Within DD-r²SCANH, BeHgZn₃Te₅ [Imm2] is found to have a calculated smallest direct gap of 1.950 eV. Within r2SCAN meta-GGA, β′-TaRu (uniaxially strained by -1.5% along [001]) is found to have a lattice constant a of 3.064 Å, a lattice constant c of 3.346 Å, a density of 14.90 g/cm³, a mean distance to the nearest neighbour of 2.738 Å, a shortest distance from Ta to its first shell of neighbours of 2.738 Å and a longest distance from Ta to its first shell of neighbours of 3.346 Å. When unstrained TaRu (L1_0, P4/mmm) is measured, the density is 14.83 g/cm³. When unstrained TaRu (P4/mmm) is measured, a = 3.053, c = 3.389 Å (diffraction). Within HISS, NbPt2Ni [I4/mmm] (remark: without LO-TO splitting) is found to have a highest zone-center phonon of 214 cm-1. WNb6 [C2/m] was studied in WC, where its density of states within about 0.2 eV of the Fermi level equals 1.330 states/eV per atom. PbRuO3 [P21/m] (at 8 GPa) was studied in r²SCAN+D3(BJ) (remark: doubtful: the gap is so narrow that the bands may be inverted), where its electron effective mass equals 2.56 m_e. Cd₂Hg₃Se₂TeS₂ [Pm] (P = 3 GPa) was studied in GGA-PBEsol, where its volume equals 26.8 Å³/atom. Within MS0, Sc₃GaAl₃N₇ [R3m] (uniaxially strained by +1% along [11̄00]) is found to have a calculated smallest direct gap of 2.423 eV. Within DFT-LDA, O (oxygen) [I4/mmm] (P = 2 GPa) is found to have a volume of 9.2 Å³/atom.